## rhombohedral PbSb2Te4 (R-3m)
optB86b-vdW results
atomic volume: 32.8 Å3/atom

## monoclinic Hg(SCN)2 (mercury dithiocyanate) (C2/m)
r²SCAN+D4 results
atomic volume: 19.6 Å3/atom
measured: volume = 20.12 Å³/atom (diffraction)